DFT results

With PBEsol+SOC, we obtain for TlH3 (space group Pm-3m) a theoretical bandgap energy of 0.00 eV. Calculations on wurtzite zinc monosulfide with LDA yield an average electron effective mass of 0.17 m₀. When it is measured, the electron mass is 0.28 m_e (experimental value quoted from Madelung's 1992 compilation). Calculations on β-cristobalite silicon(IV) oxide (space group I-42d) (-4.5% biaxial strain in the (110) plane) with BKS (force field) yield an E_strained − E_unstrained of 13.40 meV per atom and an average in-plane stress (tensile positive) of -2.845 GPa. Calculations on Ta2HfC3 (space group I4/mmm) (on the lattice of Ta2NbC3) with GGA-PBEsol yield an ab-plane electron-phonon resistivity at 300 K of 16.49 uOhm cm, a phonon-limited electrical resistivity ρc at 300 K of 12.88 uOhm cm, a λep of 0.597 and an electronic mean free path at T = 300 K of 6.187 nm. With GGA-PBEsol, we obtain for barium monotelluride (BaTe) (space group Fm-3m) (on the lattice of PbTe) an average nearest-neighbor distance of 3.218 Å and a mean bond length between the Ba site and its 6 nearest neighbours of 3.218 Å. Calculations on InGa2P3 (space group I-4m2) with GGA-PBEsol yield an average electron effective mass of 0.10 m₀. With GGA-PBE, we obtain for ZrTi2NbN4 (space group P4mm) a mean atomic volume of 10.6 Å^3/atom. Calculations on CsCl-type cobalt monoaluminide (+2% uniaxial strain along [001], other dimensions held) with GGA-PBEsol yield a ρ0λ along c of 13.99 10⁻¹⁶ Ω m², an E_strained − E_unstrained of 4.333 meV per atom and a uniaxial stress (tension positive) of 5.646 GPa. With vdW-DF, we obtain for fcc aluminium (-2% uniaxial strain along [001]) an ab-plane ρ × λ of 5.067 10⁻¹⁶ Ω m², a ρ0λ along c of 5.267 10⁻¹⁶ Ω m² and a uniaxial stress (tension positive) of -1.495 GPa. Calculations on Y4Bi3As (space group Pm-3m) with PET-OMAD-S (machine-learned potential) yield a vt (polycrystal) of 2.176 km s⁻¹ and a Debye temperature derived from elastic moduli of 235.1 K. With GGA-PBEsol, we obtain for zinc telluride (ZnTe) (space group F-43m) (at 4.5 GPa) a Voigt-Reuss-Hill Poisson ratio ν_VRH of 0.346, a polycrystalline P-wave velocity of 4.077 km s⁻¹, a vt (polycrystal) of 1.980 km s⁻¹ and a Debye temperature derived from elastic moduli of 223.8 K. When ZnTe (F-43m) at ambient pressure is measured, the Poisson's ratio is 0.31 and the longitudinal speed of sound is 3.8 km/s (298 K). When ZnTe (cubic, F-43m) at ambient pressure is measured, the Debye temperature is 225 K (single crystal). Calculations on TaTiW2 (space group P4/mmm) with GGA-PBEsol yield an orientationally averaged ρλ figure of merit of 4.681 10⁻¹⁶ Ω m², an ab-plane ρ × λ of 4.775 10⁻¹⁶ Ω m², a ρ0λ along c of 4.503 10⁻¹⁶ Ω m², a Voigt-Reuss-Hill Poisson ratio ν_VRH of 0.370, a polycrystalline P-wave velocity of 4.568 km s⁻¹ and a vt (polycrystal) of 2.075 km s⁻¹.